Within GGA-PBEsol, MnZnAl$_4$Te$_8$ (#5) (+1% isotropic strain within the (001) plane) is found to have a V/N of 30.3 Å³ per atom. Within GGA-PBE, Hg$_2$SbI (#187) (under an applied pressure of 0.5 GPa) is found to have a V/N of 30.5 Å³ per atom. Within PET-OMAD-S (machine-learned potential), TaTi$_3$Si$_4$ (#47) (under uniaxial strain of -1.6% in the [100] direction) is found to have a V/N of 14.5 Å³ per atom. ordered In$_{0.5}$Ga$_{0.5}$AlO$_3$ (R3, #146) was studied in SevenNet-0 (machine-learned potential), where its frequency of the lowest Γ-point optical mode (negative values denote imaginary frequencies) equals 140.2 1/cm. Within rev-vdW-DF2, NbWS$_2$Te$_2$ (#187) (-3.6% isotropic strain within the (0001) plane) is found to have a calculated VBM–CBM gap of 0.00 eV. Within GGA-PBE, hexagonal MnCoGe (+0.8% isotropic strain within the (0001) plane) is found to have a net spin moment of 1.04 μ_B/atom. Experiment gives unstrained MnCoGe (Ni2In type, P63/mmc) a saturation moment per atom of 0.92 μB (approximate). Within r²SCAN, wolframite-type ScNbO$_4$ (-2% isotropic strain within the (001) plane) is found to have a distance from oxygen to the furthest atom in its first coordination sphere of 2.159 angstrom and a relative change in the (001) interplanar spacing of 1.670 %. Within PET-OMat-S (machine-learned potential), SnS$_2$ (#227) (+0.75% isotropic strain within the (001) plane) is found to have a strain-induced change in total energy of 0.563 meV atom⁻¹ and an average of the two in-plane principal stresses (tension taken as positive) of 0.481 GPa. Within optB88-vdW, h-BN (P63/mmc) (+0.75% shear strain between [11-20] and [1-100]) is found to have a calculated VBM–CBM gap of 3.62 eV. In the lab, unstrained BN (h-BN, P63/mmc) shows a band gap of 5.97 eV (approximate). Within HSE06+D3(BJ), GeS$_2$ (#72) (-1.2% isotropic strain within the (001) plane) is found to have a calculated E$_g$ (direct) of 3.179 eV. Within PET-OMat-S (machine-learned potential), Cu$_2$GaVSe$_4$ (#82) is found to have a G$_{Hill}$ of 19.16 GPa, a Hill-averaged Young's modulus of 52.09 GPa, a C11 of 76.25 GPa, a C12 of 53.27 GPa, a C13 of 54.21 GPa and a C33 of 80.07 GPa. AgInTe$_2$ (#115) was studied in GGA-PBEsol, where its calculated VBM–CBM gap equals 0.00 eV. Experimentally, AgInTe2 (I-42d) has a band gap of 0.96 eV. Within PET-OMAD-S (machine-learned potential), Hf$_5$Al$_2$C$_3$ (#166) is found to have a formation energy of -0.79 eV atom⁻¹. Ba3LaTaAl3O12 (Amm2) was studied in GGA-PBEsol, where its mass per unit volume equals 6.891 g/cc, its nearest-neighbor distance averaged over all atoms equals 2.093 angstrom, its length of lattice vector a equals 3.951 angstrom, its unit-cell parameter b equals 11.07 angstrom, its c-axis lattice parameter equals 11.07 angstrom and its average of the 12 shortest interatomic distances from the Ba site equals 2.804 angstrom. Within GGA-PBE, rhombohedral MnNiTi2O6 (R3) (strained +1.12% in shear between [11-20] and [0001]) is found to have a largest atomic spin magnetic moment of 4.225 μB, a strain-induced change in total energy of 0.251 meV atom⁻¹ and a shear component of the stress tensor of 0.678 GPa. PbBeS$_2$ (#166) was studied in AM05, where its formation energy equals -0.34 eV atom⁻¹. wurtzite GaN (P63mc) (+2% uniaxial strain along [1-100]) was studied in GW (G₀W₀@PBEsol), where its calculated VBM–CBM gap equals 2.95 eV. Experiment gives unstrained GaN (P63mc) a band gap of 3.42 eV (direct). β-GaS was studied in LDA, where its G$_{Hill}$ equals 23.87 GPa, its Hill-averaged Young's modulus equals 59.12 GPa, its ΔE (vs. R-3m phase) equals -5.76 meV atom⁻¹ and its Poisson's ratio from the Hill-averaged bulk and shear moduli equals 0.238. Within rigid-ion Morse (force field), Li$_4$SiGeO$_6$ (#8) (under uniaxial strain of -1.2% in the [001] direction) is found to have a strain-induced change in total energy of 0.502 meV atom⁻¹ and a stress along the uniaxial loading direction (positive for tension) of -1.268 GPa. Within LDA, Cu$_2$InGaO$_4$ (#164) (under uniaxial strain of +1% in the [0001] direction) is found to have a calculated E$_g$ (direct) of 0.937 eV. Al$_4$P$_3$As (#115) was studied in AM05 (remark: without LO-TO splitting), where its highest-frequency Γ mode without LO–TO splitting equals 461 1/cm. Si$_3$P$_4$ (#176) (under an applied pressure of 4 GPa) was studied in PET-OMat-S (machine-learned potential), where its V/N equals 20.8 Å³ per atom. Within GGA-PBE, zinc-blende GaSb (#216) (under uniaxial strain of +0.8% in the [001] direction) is found to have a frequency of the lowest Γ-point optical mode (negative values denote imaginary frequencies) of 212.1 1/cm. Within GGA-PBEsol, AgInPI (#160) is found to have an electronic density of states near the Fermi level (within about 0.2 eV) of 0.306 states/eV per atom and an average Fermi velocity of 5.206 10⁵ m/s.